B3P2Sb in Imm2, ε_[100] = +3.6%, uniaxial
functional: PBEsol
volume: 13.7 Å³/atom

Au5AgAl in P4/mmm
functional: PET-OMAD-S (machine-learned potential)
volume: 17.3 Å³/atom

AlAsO4 in I-4, +1% (001) biaxial strain
functional: MS-PBEl
volume: 17.3 Å³/atom
expt.: unstrained AlAsO4 (P3121): volume = 13.68 Å³/atom (diffraction)

rock-salt ScS in Fm-3m, +1.2% uniaxial strain along [110]
functional: r2SCAN
volume: 17.7 Å³/atom
expt.: unstrained ScS (Fm-3m): volume = 17.23 Å³/atom (diffraction)